DFT results

We ran r2SCAN meta-GGA on W₃V [No. 123] (remark: without LO-TO splitting) and found that its highest-frequency Γ mode without LO–TO splitting is 297 cm-1.
When Pd₂In₃ [No. 164] (-2% axial strain in the [11-20] direction) is calculated with HISS (remark: doubtful: differences from other cells or methods may come from unequal k-meshes, smearings or other settings; without LO-TO splitting), the highest-frequency Γ mode without LO–TO splitting is 188 cm-1.
We ran DFT (PBEsol) on Ba2SrO3 [Cmcm] (at 4.5 GPa) (remark: without LO-TO splitting) and found that its highest-frequency Γ mode without LO–TO splitting is 468 cm-1.
We ran HSE06+D3 on Hf₂SnS₄Se₂ [No. 164] (remark: without LO-TO splitting) and found that its highest-frequency Γ mode without LO–TO splitting is 328 cm-1.
We ran rVV10 on O [No. 154] (remark: doubtful: it relaxed to a cell whose proportions differ from the given one's by over 8%; without LO-TO splitting) and found that its highest-frequency Γ mode without LO–TO splitting is 949 cm-1.
We ran HSE06 hybrid DFT on ZrAgAl [No. 187] (-0.75% axial strain in the [0001] direction) (remark: without LO-TO splitting) and found that its highest-frequency Γ mode without LO–TO splitting is 302 cm-1.
When GeS2 [P21/c] (on the lattice of SiS2) is calculated with HSE06+D3(BJ) (remark: without LO-TO splitting), the highest-frequency Γ mode without LO–TO splitting is 456 cm-1.
Measurements on AgCl (Fm-3m) find a highest zone-centre phonon of 119 cm⁻¹ (25 K, far-infrared reflection). We ran r2SCAN meta-GGA on AgCl [No. 186] (remark: without LO-TO splitting) and found that its highest-frequency Γ mode without LO–TO splitting is 199 cm-1.
We ran PET-MAD-S 1.6+D3(BJ) (machine-learned potential) on CaZnP [No. 12] (remark: without LO-TO splitting) and found that its highest-frequency Γ mode without LO–TO splitting is 295 cm-1.
When RuAl₂ [No. 139] is calculated with DFT (PBEsol) (remark: without LO-TO splitting), the highest-frequency Γ mode without LO–TO splitting is 447 cm-1.
We ran SevenNet-0 (machine-learned potential) on WAgNi4 [F-43m] (remark: without LO-TO splitting) and found that its highest-frequency Γ mode without LO–TO splitting is 412 cm-1.
When L12 Pt₃Cd (fixed Pt₃In cell) is calculated with HSE06 hybrid DFT (remark: without LO-TO splitting), the highest-frequency Γ mode without LO–TO splitting is 188 cm-1.
We ran rev-vdW-DF2 on LiCuC₂ [No. 123] (remark: without LO-TO splitting) and found that its highest-frequency Γ mode without LO–TO splitting is 1963 cm-1.
When La₂Ge₂Se [No. 166] (+1.5% [0001]/[11-20] shear strain) is calculated with r2SCAN meta-GGA (remark: without LO-TO splitting), the highest-frequency Γ mode without LO–TO splitting is 170 cm-1.
We ran r2SCAN meta-GGA on chalcopyrite CuAlSe₂ [No. 122] (+0.75% axial strain in the [110] direction) (remark: without LO-TO splitting) and found that its highest-frequency Γ mode without LO–TO splitting is 365 cm-1.
We ran SevenNet-0 (machine-learned potential) on Pt₃S₈ [No. 148] (remark: doubtful: it relaxed to a cell whose proportions differ from the given one's by over 8%; without LO-TO splitting) and found that its highest-frequency Γ mode without LO–TO splitting is 340 cm-1.